Calculated properties

* ordered Hf₀.₅Ti₀.₅VO₄ in C222: GGA-PBEsol formation energy per atom -2.81 eV atom⁻¹
* γ-trilithium phosphate, biaxial ε∥ = -3%, (001) plane: GGA-PBEsol mean atomic volume 9.5 Å³ per atom [experiment: unstrained Li3PO4 (Pnma): volume 9.89 Å³/atom (diffraction)]
* ordered MnPS₁.₅Se₁.₅ in R3, biaxial ε∥ = +1%, (0001) plane: vdW-DF-cx maximum site-projected spin moment 4.317 μB [experiment: unstrained MnPS1.5Se1.5 (alloy, layered rhombohedral, MnPSe3 type, R-3): ordered moment 4.37 μB (for Mn, 15 K, neutron magnetic PDF)]
* O₆RuSnSr₂ in I4/m: GGA-PBE (remark: doubtful: it includes the strain energy of another functional's geometry) formation energy per atom -1.93 eV atom⁻¹
* Zr2TiMoS8 in P2/m, +2% uniaxial strain along [100], other dimensions held: LDA near-Fermi-level density of states (DOS, window half-width ≈ 0.4 eV) 0.414 states/eV per atom
* Ge₂Hf₂NiPt in P4̄m2, biaxial ε∥ = +2%, (001) plane: r²SCAN theoretical direct band gap 0.697 eV
* scandium tantalate in Cmmm: r²SCAN mean atomic volume 11.9 Å³ per atom
* ordered Sb₂S₁.₅Se₀.₅Te, two-dimensional structure, uniaxial strain of -1.2% in the sheet plane, transverse to the shortest primitive vector: LDA (remark: doubtful) IP 5.38 eV
* PbCd3Se4 in Cm, -2.4% biaxial strain in the (100) plane: LDA distance from cadmium to the furthest atom in its first coordination sphere 2.808 Å, perpendicular strain ε⊥ along the (100) normal 1.744 %
* CdPbS₂ in P3m1: LDA a-axis length 4.114 Å, c-axis length 7.696 Å, crystallographic density Dx 5.650 g/cm³, nearest-neighbor distance averaged over all atoms 2.567 Å
* B3 silver(I) chloride: revPBE theoretical bandgap energy 1.47 eV [experiment: AgCl (rock-salt, Fm-3m): band gap 3.2 eV (300 K, indirect)]
* NiPd₃ in Pm3̄m, keeping the Al₃Ni lattice: LAK near-Fermi-level density of states (DOS, window half-width ≈ 0.2 eV) 1.196 states/eV per atom, spin polarization P close to the Fermi level -76.78 %, maximum site-projected spin moment 1.125 μB
* ordered BiIn₀.₅Ga₀.₅O₃ in R3: MACE-MPA-0 (machine-learned potential) mean atomic volume 14.3 Å³ per atom
* As₂CoO₁₀Sn₂ in P2₁/c: PBE+U formation energy per atom -1.77 eV atom⁻¹
* silver aluminium telluride in I4̄2d, biaxial ε∥ = +0.8%, (001) plane: rev-vdW-DF2 me* 0.10 m0
* Cd₇S₂Se₅ in R3̄m: MACE-MPA-0 (machine-learned potential) mean atomic volume 22.9 Å³ per atom
* KNiP3O9 in R3, -0.75% biaxial strain in the (11-20) plane: CHGNet 0.3.0 (machine-learned potential) mean atomic volume 15.0 Å³ per atom [experiment: unstrained KNiP3O9 (R3): volume 14.58 Å³/atom (diffraction)]
* CoNiO₆Y₂ in P6̄m2: HSE06 (remark: not the ground state) total magnetic moment per atom 0.30 Bohr magnetons per atom
* ordered CuTa₀.₅Nb₀.₅O₃ in R3̄: GGA-PBEsol formation energy per atom -2.04 eV atom⁻¹
* TiGe in F-43m: GGA-PBE crystallographic density Dx 4.008 g/cm³, nearest-neighbor distance averaged over all atoms 2.531 Å, a-axis length 5.845 Å, average distance from the Ti site to its 4 nearest neighbors 2.531 Å [experiment: TiGe (orthorhombic, Pmm2): density 5.86 g/cm³]
* vacancy-ordered double perovskite rubidium hexachlorostannate: GGA-PBEsol theoretical bandgap energy 2.46 eV [experiment: optical gap 4.42 eV (powder, diffuse reflectance)]
* Hf₃O₈V in C2/m, uniaxially strained by +3% along [010]: GGA-PBEsol mean atomic volume 11.9 Å³ per atom
* Ru3Pd2Ge2Si3 in Cmmm, at 3 GPa: r2SCAN+D3(BJ) mean atomic volume 13.1 Å³ per atom
* Mn₃Ni₅ in Im3̄m: GGA-PBEsol (remark: doubtful) near-Fermi-level density of states (DOS, window half-width ≈ 0.2 eV) 0.861 states/eV per atom, spin polarization P close to the Fermi level -48.46 %